First-principles data

[HSE06 with spin–orbit coupling] Sn5O6 (tin oxide) [#14], negative charge carriers (e⁻): Seebeck coefficient S at T = 600 K and doping concentration 1e+18 cm⁻³ = -596 μV/K, Seebeck coefficient S at T = 600 K and doping concentration 1e+19 cm⁻³ = -398 μV/K, Seebeck coefficient S at T = 600 K and doping concentration 1e+20 cm⁻³ = -208 μV/K, Seebeck coefficient S at T = 600 K and doping concentration 1e+21 cm⁻³ = -67 μV/K
[r2SCAN with spin–orbit coupling] InCdPSe [#160] (remark: The undoped crystal's own electrons and holes change the coefficient by 10 μV/K or more up to 10¹⁸ per cm³ at 900 K, and the second set's often at heavier doping and lower temperature too. Those values hang on the gap, and on giving electrons and holes the same relaxation time. r2SCAN usually makes a gap too narrow. HSE06 gives these bands a gap of 1.29 eV): intrinsic Saa(600 K) = -570 μV/K, intrinsic Saa(900 K) = -368 μV/K, intrinsic Seebeck coefficient along the c axis at 600 K = -625 μV/K, intrinsic Seebeck coefficient along the c axis at 900 K = -385 μV/K
[r2SCAN+U and HSE06] lanthanum chromium borate [#155] (remark: signs depend on the cell's orientation): piezoelectric coefficient e11 = 0.77 C/m², piezoelectric coefficient e14 = -0.36 C/m²
[r²SCAN] Cu2Ge3O8 [C2/m]: per-axis rms displacement of Cu atoms from equilibrium at 298 K = 0.072 Å, per-axis rms displacement of Ge atoms from equilibrium at 298 K = 0.059 Å, per-axis rms displacement of O atoms from equilibrium at 298 K = 0.068 Å
[r²SCAN] Zn2GeS4 [#121] (remark: signs depend on the cell's orientation): ionic part of the EO coefficient r41 = -0.61 pm/V, ionic part of the EO coefficient r63 = -0.34 pm/V
[r²SCAN] Rb2LiVO4 [Cmc21]: vib. free energy (50 K) = 60 meV atom⁻¹, vib. free energy (100 K) = 57 meV atom⁻¹, vib. free energy (200 K) = 41 meV atom⁻¹, vib. free energy (298 K) = 17 meV atom⁻¹, vib. free energy (600 K) = -93 meV atom⁻¹, vib. free energy (1000 K) = -293 meV atom⁻¹
[r2SCAN+U] Ti4V2O9 [Cc]: square root of the a-axis mean-square displacement of O at 298 K = 0.071 Å, √⟨u_b²⟩ of O at 298 K = 0.073 Å, O c-axis RMS displacement at 298 K = 0.074 Å
[r²SCAN] KSnSO4F [#2]: computed Eg = 4.25 eV
[r2SCAN+rVV10] scandium(III) telluride [#71], at 300 K: phonon thermal conductivity in the a direction inside one 100 nm grain = 3.9 W/(m·K), b-axis lattice thermal conductivity of a single 100 nm grain = 4.5 W/(m·K), κL along c in a single 100 nm grain = 1.6 W/(m·K)
[r2SCAN with spin–orbit coupling] Al2SbP [I-42d]: carrier concentration n = p in the undoped material at 900 K = 1.3e+16 cm⁻³
[r²SCAN] Ti7VN8 (titanium vanadium nitride) [#225], at 600 K: ω at 50% κph accumulation = 149 cm^-1, ω at 90% κph accumulation = 195 cm^-1
[r2SCAN+rVV10 and r2SCAN] W2MoS6 (tungsten molybdenum sulfide) [#156]: most intense Raman peak = 356 cm^-1, strongest Raman peak area as % of total spectral area = 36, Raman efficiency (strongest line) = 1100 ×10⁻⁹ per cm per sr, Raman efficiency summed over all modes = 3000 ×10⁻⁹ per cm per sr, mean ε∞ = 10.49
[r²SCAN] silver diphosphide [#14], at 300 K: third-order anharmonic force in classically sampled thermal configurations as a percent of the harmonic force = 19, percentage contribution of four-phonon processes to the scattering of heat-carrying phonons = 26, percentage of lattice thermal conductivity from wave-like tunnelling = 10
[HSE06] K4ZnP2 (potassium zinc phosphide) [#166]: high-frequency relative permittivity = 4.15, refractive index n = 2.04, birefringence = 0.272, reflectance in the transparent region below the gap = 0.117, high-frequency polarizability α∞ = 28.7 Å³ per formula unit
[HSE06] monoclinic barium bismuthate [#12], Ba(3d5/2) photoemission peak: binding energy relative to the valence band maximum = 775.00 eV
[r2SCAN+U] CoLaTeO6 [#149]: highest polar longitudinal optical phonon frequency = 731 cm^-1
[r2SCAN with spin–orbit coupling] Hg2SeS [I-42d] (remark: The undoped crystal's own electrons and holes change the coefficient by 10 μV/K or more up to 10¹⁹ per cm³ at 300 K, up to 10²⁰ at 600 K and up to 10²⁰ at 900 K, and the second set's often at heavier doping and lower temperature too. Those values, of which some even have their sign reversed, hang on the gap, and on giving electrons and holes the same relaxation time. r2SCAN can close a real gap. HSE06 gives these bands a gap of 0.01 eV): intrinsic Seebeck coefficient at 300 K = -51 μV/K, intrinsic Seebeck coefficient at 600 K = -39 μV/K, intrinsic Seebeck coefficient at 900 K = -31 μV/K
[r²SCAN] CuAg2AsS4 [#82]: maximum longitudinal piezoelectric modulus e = 0.39 C/m², absolute value of the hydrostatic piezoelectric modulus dh = 0.0 pC/N, maximum effective transverse piezoelectric coefficient e31,f = 0.53 C/m²
[r²SCAN] InAgSiS4 [#82]: maximum Pockels coefficient r_max = 6.07 pm/V, maximum n³r = 76.5 pm/V, largest electro-optic n³r normalised to the permittivity along the field = 8.81 pm/V
[r2SCAN+U] Ca3ZnMnO6 (calcium zinc manganese oxide) [#167], at 600 K: phonon thermal conductivity = 2.2 W/(m·K), kL (no isotope scattering) = 2.2 W/(m·K), lattice thermal conductivity at a grain size of 100 nm = 2.1 W/(m·K), lattice thermal diffusivity αL = 0.66 mm²/s, volumetric specific heat at constant volume = 3.37 MJ/(m³ K), anharmonic linewidth/frequency (heat-capacity-weighted, %) = 7.2
[r2SCAN+rVV10] Ba3AsN [C2/m]: Ba–N nearest-neighbor distance = 2.56 Å, Ba–As nearest-neighbor distance = 3.52 Å
[r2SCAN+U] CrBiAsO6 [#5]: specific heat capacity at constant volume cV (T = 298 K) = 0.381 kJ/(kg K)
[r2SCAN+U] CrLaTeO6 [#163]: (s11 + s12) at T = 0 K = 3.57 1/TPa, S13 at 0 K = -1.87 1/TPa, S33 at 0 K = 7.46 1/TPa
[r2SCAN and r2SCAN+rVV10] CsTbS2 (cesium terbium sulfide) [#166]: static dielectric constant = 11.8
[r2SCAN+U] CrVF6 (chromium vanadium fluoride) [#148]: energy above hull (E_hull) = 0.0 meV atom⁻¹, D_calc = 3.75 g/cm^3
[r²SCAN] magnesium pyrovanadate [#12]: volume = 12.0 Å3/atom [measured: Mg2V2O7 (P-1): volume 12.13 Å³/atom (diffraction)]
[r²SCAN] InKP2S7 [#5]: heat of formation = -0.64 eV per atom
[r²SCAN] zirconium thallium carbide [#194]: vib. free energy (50 K) = 46 meV atom⁻¹, vib. free energy (100 K) = 42 meV atom⁻¹, vib. free energy (200 K) = 26 meV atom⁻¹, vib. free energy (298 K) = 0.0 meV atom⁻¹, vib. free energy (600 K) = -119 meV atom⁻¹, vib. free energy (1000 K) = -334 meV atom⁻¹
[HSE06 with spin–orbit coupling] USb2O6 [C2/m], electrons (remark: The electrons are so heavy that they may hop rather than move in bands, which the calculation assumes): Seebeck coefficient S at T = 900 K and doping concentration 1e+18 cm⁻³ = -864 μV/K, Seebeck coefficient S at T = 900 K and doping concentration 1e+19 cm⁻³ = -665 μV/K, Seebeck coefficient S at T = 900 K and doping concentration 1e+20 cm⁻³ = -466 μV/K, Seebeck coefficient S at T = 900 K and doping concentration 1e+21 cm⁻³ = -266 μV/K
[r2SCAN+U] NiGa2GeO6 [C2/c]: square root of the a-axis mean-square displacement of Ge at 298 K = 0.059 Å, √⟨u_b²⟩ of Ge at 298 K = 0.057 Å, Ge c-axis RMS displacement at 298 K = 0.052 Å, square root of the a-axis mean-square displacement of O at 298 K = 0.075 Å, √⟨u_b²⟩ of O at 298 K = 0.071 Å, O c-axis RMS displacement at 298 K = 0.067 Å
[r2SCAN with spin–orbit coupling] AgGeNbO5 [#15], valence-band holes (remark: The holes are so heavy that they may hop rather than move in bands, which the calculation assumes): Seebeck coefficient S at T = 900 K and doping concentration 1e+18 cm⁻³ = 828 μV/K, Seebeck coefficient S at T = 900 K and doping concentration 1e+19 cm⁻³ = 630 μV/K, Seebeck coefficient S at T = 900 K and doping concentration 1e+20 cm⁻³ = 431 μV/K, Seebeck coefficient S at T = 900 K and doping concentration 1e+21 cm⁻³ = 231 μV/K
[r2SCAN+U and HSE06] Mn2As2O7 [C2/m] (remark: has imaginary modes): high-frequency relative permittivity = 3.25, refractive index n = 1.80, birefringence = 0.029, reflectance in the transparent region below the gap = 0.082, high-frequency polarizability α∞ = 14.3 Å³ per formula unit, highest polar longitudinal optical phonon frequency = 1026 cm^-1